Calculated properties

When Al₄TaY in F4̄3m (constrained to the ScTaAl₄ lattice) is calculated with HISS, the DOS within ~0.2 eV of EF is 0.136 states/eV per atom.
When Ag₂Ti in Cmcm is calculated with GGA-PBEsol (remark: not the ground state), the DOS within ~0.2 eV of EF is 0.495 states/eV per atom, the spin polarisation in the vicinity of the Fermi level is 21.46 %, the largest local spin magnetic moment μ_spin is 0.502 μB and the product of resistivity and electron mean free path, averaged over directions is 20.00 10⁻¹⁶ Ω m².
We ran r2SCAN+D3(BJ)+SOC on MoTiS₃Te in P3m1 (at 4 gigapascals) and found that its DOS within ~0.2 eV of EF is 0.372 states/eV per atom, its largest local spin magnetic moment μ_spin is 0.513 μB and its magnitude of the largest atomic orbital magnetic moment is 0.027 μB.
We ran HSE on MoNbTaP₃ in R3 and found that its DOS within ~0.2 eV of EF is 0.357 states/eV per atom.
We ran HISS on Sc2Pd2Zn in Immm (on the lattice of Sc2Ni2Zn) and found that its DOS within ~0.2 eV of EF is 0.434 states/eV per atom.
Measurements on Mn2YbSb2 (P-3m1) find an ordered moment of 3.6 μB (for Mn, give or take 0.1, by neutron diffraction). When Mn₂YbSb₂ in P3̄m1 is calculated with GGA-PBEsol (remark: not the ground state), the DOS within ~0.2 eV of EF is 1.341 states/eV per atom, the spin polarisation in the vicinity of the Fermi level is -4.71 % and the largest local spin magnetic moment μ_spin is 2.734 μB.
When Sn₂HfTe₆ in P3̄m1 is calculated with r2SCAN+rVV10, the DOS within ~0.2 eV of EF is 0.259 states/eV per atom.
When AuCaC₂ in Amm2 (constrained to the CaNiC₂ lattice) is calculated with GGA-PBEsol, the DOS within ~0.2 eV of EF is 0.185 states/eV per atom, the avg. Fermi velocity vF is 5.767 10⁵ m/s, the ħω_p (directional average) is 3.798 eV and the product of resistivity and electron mean free path, averaged over directions is 21.38 10⁻¹⁶ Ω m².
When LiO8 in Cm (at 3 GPa) is calculated with BEEF-vdW, the DOS within ~0.2 eV of EF is 0.337 states/eV per atom.
As measured, SnMn3 (P63/mmc) has an ordered moment of 3 μB (hexagonal, AB-stacked breathing kagome, for Mn, neutron diffraction). We ran r2SCAN+rVV10 on hexagonal SnMn₃ and found that its DOS within ~0.2 eV of EF is 0.769 states/eV per atom, its spin polarisation in the vicinity of the Fermi level is -51.05 % and its largest local spin magnetic moment μ_spin is 3.776 μB.
We ran r²SCAN on Fe₂YSi₂ in I4/mmm and found that its DOS within ~0.2 eV of EF is 0.789 states/eV per atom, its Voigt–Reuss–Hill shear modulus is 93.48 GPa, its VRH Young's modulus is 232.1 GPa, its C11 is 286.2 GPa, its C12 is 95.92 GPa and its C13 is 91.52 GPa.
We ran rSCAN on RhWV₂ in P4/mmm (constrained to the Ti₂WRh lattice) and found that its DOS within ~0.2 eV of EF is 1.198 states/eV per atom and its avg. Fermi velocity vF is 2.179 10⁵ m/s.
We ran r2SCAN+rVV10+SOC on Mg2Ni4AsP3 in Amm2 (+3.6% shear strain between [100] and [001]) and found that its DOS within ~0.2 eV of EF is 0.418 states/eV per atom, its strain energy per atom is 1.777 meV/atom and its shear stress is 1.193 GPa.
In the lab, CoFe0.5Al0.5 (Pm-3m) shows an ordered moment of 2.68 μB (film, 10 nm, for Fe, 300 K, XMCD sum rules). When full-Heusler AlFeCo₂ (-1.2% uniaxial strain parallel to [001]) is calculated with r²SCAN, the DOS within ~0.2 eV of EF is 0.277 states/eV per atom, the avg. Fermi velocity vF is 6.083 10⁵ m/s, the spin polarisation in the vicinity of the Fermi level is 34.86 %, the largest local spin magnetic moment μ_spin is 2.942 μB, the strain energy per atom is 0.930 meV/atom and the stress along the uniaxial loading direction (positive for tension) is -2.376 GPa.
When Si₅CGe₄ in R3m (-1% uniaxial strain parallel to [0001]) is calculated with HSE, the DOS within ~0.2 eV of EF is 0.034 states/eV per atom, the strain energy per atom is 1.263 meV/atom and the stress along the uniaxial loading direction (positive for tension) is -2.129 GPa.
We ran r²SCAN on Ti3IrGa5 in P-62m (on the lattice of Zr3IrGa5) and found that its DOS within ~0.2 eV of EF is 0.609 states/eV per atom.
When NbB₄ in P6₃/mmc is calculated with SCAN, the DOS within ~0.2 eV of EF is 0.262 states/eV per atom.
When Ga₂Hf in P6/mmm is calculated with HISS, the DOS within ~0.2 eV of EF is 0.107 states/eV per atom.
We ran r²SCAN on SrBaCu2As2 in P-3m1 and found that its DOS within ~0.2 eV of EF is 0.096 states/eV per atom.
When Rh₃La₂Ge in R3̄m (biaxial ε∥ = -1.5%, (0001) plane) is calculated with vdW-DF3-opt2, the DOS within ~0.2 eV of EF is 0.549 states/eV per atom, the strain energy per atom is 5.779 meV/atom and the avg. in-plane stress (+ = tension) is -3.211 GPa.
We ran HSE on TaSi4C3Ge2 in Cm and found that its DOS within ~0.2 eV of EF is 0.236 states/eV per atom.
We ran vdW-DF on Au2Pt in Immm and found that its DOS within ~0.2 eV of EF is 0.419 states/eV per atom, its avg. Fermi velocity vF is 7.395 10⁵ m/s, its ħω_p (directional average) is 6.114 eV and its product of resistivity and electron mean free path, averaged over directions is 11.32 10⁻¹⁶ Ω m².
We ran HSE on SnMo₄PN₂ in P6̄m2 and found that its DOS within ~0.2 eV of EF is 0.279 states/eV per atom, its Voigt–Reuss–Hill shear modulus is 80.85 GPa, its VRH Young's modulus is 215.2 GPa, its C11 is 366.4 GPa, its C12 is 230.5 GPa and its C13 is 104.4 GPa.
When Al₃CuNi₄ in P4/mmm is calculated with TM, the DOS within ~0.2 eV of EF is 0.471 states/eV per atom.